{"compound": "CoNiB2", "space_group": "Pmn21", "method": "PBEsol", "volume [Å³/atom]": 8}
{"compound": "WReS3Te", "space_group": "P21/m", "system": "sheet, 1 layer", "method": "r²SCAN", "density of states N(E) averaged over approximately EF ± 0.2 eV [states/eV per atom]": 0.422}
{"compound": "Pd3W3Si2Ge", "space_group": "No. 174", "method": "PET-OMat-S (machine-learned potential)", "Voigt–Reuss–Hill shear modulus [GPa]": 83.09, "isotropic Young's modulus in the Voigt–Reuss–Hill (VRH) scheme [GPa]": 219.8, "highest Γ-point phonon frequency of the simulation cell [cm⁻¹]": 376.8, "energy relative to the composition-weighted average of WPdGe and WPdSi in their P-62m forms [meV/atom]": 2.851}
{"compound": "wurtzite gallium nitride (10-10)", "space_group": "No. 186", "system": "t_film = 11.0 Å", "method": "WC", "CBM depth below vacuum [eV]": 4.4, "experiment": "electron affinity 4.06 eV ((10-10) face, scanning tunnelling spectroscopy in vacuum)"}
{"compound": "Ga2InP3", "space_group": "No. 119", "system": "neutral O interstitial defect, 30-atom cell, chemical potentials of the pure elements", "method": "r²SCAN", "energy of formation [eV]": -1.4}
{"compound": "sodium hexafluoroarsenate", "system": "thin film exposing the (001) face, thickness ≈ 8 Å, indices referred to the ordered cell, H substituted for the outermost F", "method": "LDA", "valence band maximum below the vacuum level [eV]": 8.1}
{"compound": "Al3GaPAs3 (11-20)", "space_group": "No. 160", "system": "t_film = 8.0 Å", "method": "PBE", "surface energy [J/m2]": 0.7}
{"compound": "dimolybdenum nitride", "space_group": "No. 166", "method": "PET-MAD-S 1.6 (machine-learned potential)", "ΔHf [eV per atom]": -0.4, "experiment": "Mo2N (phase not stated): formation enthalpy -19.5 kcal/mol, or -0.282 eV/atom (298.15 K, combustion calorimetry)"}
{"compound": "ScLi3", "space_group": "No. 221", "method": "PBE", "remark": "doubtful: the cell and its end members may not have kept one structure", "enthalpy of mixing ΔH_mix with respect to pure Fm-3m scandium and Fm-3m lithium [meV/atom]": 251.7}
{"compound": "Sb4Se3Te3", "space_group": "C2/m", "system": "(010) surface, 4.2 Å film", "method": "rSCAN", "valence band maximum below the vacuum level [eV]": 5.3}
{"compound": "Y4InAlN6", "space_group": "P3m1", "method": "PBE0@PBE", "calculated largest gap near EF [eV]": 2.483, "calculated E_LUMO − E_HOMO [eV]": 2.483}
{"compound": "wurtzite ZnTe", "space_group": "P63mc", "system": "Bi substituting for Te, 1 in 18", "method": "PBEsol", "remark": "doubtful", "total magnetization of the cell [μ_B]": 0.461, "largest on-site spin moment [μ_B]": 0.060}
{"compound": "rutile tin dioxide (100)", "system": "t_film = 9.5 Å", "method": "PW91", "remark": "doubtful: it includes the strain energy of another functional's geometry", "surface energy [J/m2]": 1.1}
{"compound": "niobium disilicide", "space_group": "No. 151", "method": "PBE", "lattice parameter a [Å]": 4.809, "lattice parameter c [Å]": 6.613}
{"compound": "niobium tetratelluride (110)", "space_group": "No. 124", "system": "t_film = 18.4 Å", "method": "PBEsol", "average nearest-neighbor distance [Å]": 2.835, "vertical distance between the film's topmost and bottommost nuclei [Å]": 17.79, "separation of the closest pair of atoms [Å]": 2.749}
{"compound": "NaSrP", "space_group": "P-62m", "method": "PBEsol", "remark": "doubtful", "one-third of the trace of the high-frequency dielectric tensor": 7.953, "long-wavelength refractive index n∞ averaged over polarisation directions": 2.820}
{"compound": "TlMo3Te3", "space_group": "No. 176", "method": "PBE", "lattice parameter a [Å]": 9.718, "lattice parameter c [Å]": 4.606, "mass density [g cm⁻³]": 7.714, "average nearest-neighbor distance [Å]": 2.872, "separation of the closest pair of atoms [Å]": 2.656, "experiment": "a = 9.434 Å"}
{"compound": "SrC2-II", "space_group": "C2/c", "system": "neutral Sr interstitial, 24-atom cell", "method": "r²SCAN", "greatest distance moved by any host atom [Å]": 0.941}
{"compound": "SnSi4C5", "space_group": "R3m", "method": "r2SCAN0", "calculated largest gap near EF [eV]": 2.837, "calculated E_LUMO − E_HOMO [eV]": 2.837}
{"compound": "Fe2P-type Pt2Ge", "space_group": "No. 189", "method": "rSCAN", "remark": "doubtful: it includes the strain energy of another functional's geometry", "ΔHf [eV per atom]": -0.4}
{"compound": "CoAu", "space_group": "P4/mmm", "method": "PBEsol", "net magnetization [μ_B/atom]": 0.9}
{"compound": "face-centered cubic rhodium", "system": "neutral He interstitial defect, 27-atom cell, chemical potentials of the pure elements", "method": "r2SCAN+rVV10", "energy of formation [eV]": 5.2}
{"compound": "NbTiC2", "space_group": "No. 166", "system": "N-for-C substitution, site fraction 1/14", "method": "PBEsol", "density of states N(E) averaged over approximately EF ± 0.4 eV [states/eV per atom]": 0.322}
{"compound": "2H-SiGe (10-10)", "system": "10.1 Å slab, dangling bonds saturated with H", "method": "PET-MAD-S 1.6 (machine-learned potential)", "surface formation energy with respect to the bulk and H2 molecules [J/m2]": 0.275}